Simulation summary

At the r²SCAN+rVV10 level, YbHO (F-43m) shows a calculated minimum direct energy gap of 1.08 eV. According to DFT (PBE), Sn<sub>2</sub>O<sub>2</sub>F<sub>9</sub> (Immm, orthorhombic) has a calculated minimum direct energy gap of 0.66 eV. At the r2SCAN meta-GGA level, Sr<sub>12</sub>(O<sub>2</sub>)<sub>13</sub> (P-1, triclinic) shows a calculated minimum direct energy gap of 0.65 eV. At the HSE06 hybrid DFT level, La<sub>2</sub>IBr<sub>2</sub> (C2/m, monoclinic) shows a calculated minimum direct energy gap of 0.83 eV. According to r²SCAN+U, MnAu2F8 (P21/c) has a calculated minimum direct energy gap of 1.51 eV. According to HSE06 hybrid DFT, K<sub>2</sub>LiLuF<sub>6</sub> (Fm-3m, cubic) has a calculated minimum direct energy gap of 9.01 eV. At the r²SCAN+U level, NaBaFeRhO<sub>6</sub> (R3, rhombohedral) shows a calculated minimum direct energy gap of 0.43 eV. According to DFT (PBE), M-yttrium tantalate has a calculated minimum direct energy gap of 4.29 eV. As measured, it has a band gap of 5.0 eV (transmittance).